First-principles data

rhombohedral RbInZrBr6 [R3, no. 146] by HSE06 hybrid DFT => calculated direct band gap 3.40 eV
cubic K2NaAlH6 [Fm-3m, no. 225] by HSE06 hybrid DFT => calculated direct band gap 3.96 eV
beta-SbO2 [C2/c, no. 15] by HSE06 hybrid DFT => calculated direct band gap 3.57 eV; vs expt.: SbO2 (Pna21): band gap 3.26 eV (powder, UV-vis absorption at room temperature)
monoclinic NbO2(ClO2) [Pc, no. 7] by r²SCAN+rVV10 => calculated direct band gap 2.39 eV